Simulation summary

B2 ScRh
functional: PBE
volume: 17 Å³/atom
observed: volume 16.45 Å³/atom (diffraction)

phosphorus pentaselenide (space group P21/c)
functional: rev-vdW-DF2
lattice constant a: 6.938 Å
lattice constant b: 20.136 Å
lattice constant c: 5.638 Å
cell angle β: 113.30 degrees

CaZn2N2 (space group P-3m1)
functional: r²SCAN+D3
volume: 12 Å³/atom

wurtzite-stannite copper cadmium germanium sulfide
functional: LAK
calculated least direct gap: 0.86 eV
observed: band gap 2.05 eV (orthorhombic wurtzite-like, quoted from earlier experiment)

Ba5In4Te4S7 (space group Imm2)
functional: r²SCAN0
calculated least direct gap: 3.00 eV
observed: band gap 2.13 eV (optical absorption edge)

barium nickel tantalate (space group P-3m1)
functional: LDA
remark: of the electrons alone, at long wavelengths
refractive index: 2.41
birefringence: 0.00120

wulfenite (lead molybdate), on the r2SCAN structure
functional: QSGW
calculated least direct gap: 5.08 eV

Dy4GaSbS9 (space group Aea2), on the r2SCAN structure
functional: DD-r²SCANH
remark: 4f levels left out
calculated band gap: 3.4 eV
observed: band gap 2.58 eV (orthorhombic)

c-indium oxide, on the r2SCAN structure
functional: r²SCAN with independent particles and G0W0's gap, at long wavelengths
refractive index: 1.97
birefringence: 0.000
observed: refractive index 1.95 (at 1250 nm)

GaMo4S8 (space group F-43m)
functional: r²SCAN+D4
lattice constant a: 9.749 Å
observed: a = 9.74 Å (diffraction)

Cs2AgF4 (space group Cmce)
functional: r²SCAN0
lattice constant a: 14.189 Å
lattice constant b: 6.453 Å
lattice constant c: 6.453 Å

Li2B4O7 (space group I41cd)
functional: BLYP
isotropic shear modulus: 40.6 GPa
isotropic Young's modulus: 92.5 GPa
isotropic Poisson's ratio: 0.140
elastic constant C11: 119 GPa
elastic constant C12: 15.6 GPa
elastic constant C13: 27.8 GPa
observed: C11 135 GPa (single crystal, constant electric field), C12 1.5 GPa (tetragonal), C13 29.7 GPa (single crystal, 298 K)

ilmenite iron(II) titanate (space group R-3)
functional: PBE, under hydrostatic pressure
bulk modulus: 180 GPa
observed: bulk modulus 177 GPa (ilmenite, K' fixed at 4, high-pressure X-ray diffraction)

Gd4GaSbS9 (space group Aea2)
functional: RPBE
spin moment of Gd: 6.90 μB

hausmannite (manganese(II,III) oxide)
functional: vdW-DF2
lattice constant a: 5.860 Å
lattice constant c: 9.708 Å
observed: a = 5.762, c = 9.439 Å (tetragonal)

CaC2-type barium carbide
functional: optB88-vdW
lattice constant a: 4.350 Å
lattice constant c: 7.213 Å
observed: a = 4.4, c = 7.06 Å (C11 type)

HfAu2 (space group I4/mmm)
functional: MS2
formation energy: -0.6 eV/atom

GdAgGe (space group P-62m)
functional: LDA
spin moment of Gd: 6.95 μB

rhodium germanide (space group Pnma)
functional: r²SCAN+rVV10
lattice constant a: 5.652 Å
lattice constant b: 3.288 Å
lattice constant c: 6.425 Å
observed: a = 5.7, b = 3.25, c = 6.48 Å (diffraction, on the paper's own axes)

dicalcium ferrite (space group Pnma)
functional: PBE+U
lattice constant a: 5.523 Å
lattice constant b: 14.809 Å
lattice constant c: 5.629 Å
observed: a = 5.39, b = 14.68, c = 5.64 Å (diffraction, on the paper's own axes)

Ba3Zr2S7 (space group P42/mnm), on the r2SCAN+rVV10 structure
functional: PBEsol with its own U and V
calculated band gap: 1.4 eV
observed: band gap 1.28 eV (single crystal, 295 K, photoluminescence peak)

B2 TiNi (space group Pm-3m)
functional: revTPSS
lattice constant a: 2.974 Å
observed: a = 3.02 Å (CsCl type)

B2 TiRu (space group Pm-3m)
functional: LAK
volume: 15 Å³/atom
observed: volume 14.47 Å³/atom (diffraction)

portlandite (calcium hydroxide)
functional: revTPSS
remark: without LO-TO splitting
highest zone-center phonon frequency: 3668 cm-1
observed: highest zone-centre phonon 3645 cm⁻¹ (brucite type, powder, infrared spectroscopy)